ReCO4N3H6 (P-1): theory against experiment

Volume: calculated: r2SCAN+D3(BJ) 9.908 Å³/atom; r2SCAN+rVV10 9.9 Å³/atom; PET-OMat-S+D3(BJ) (machine-learned potential) 10.26 Å³/atom; rVV10 10.16 Å³/atom | expt.: 10.30 Å³/atom (100 K, diffraction)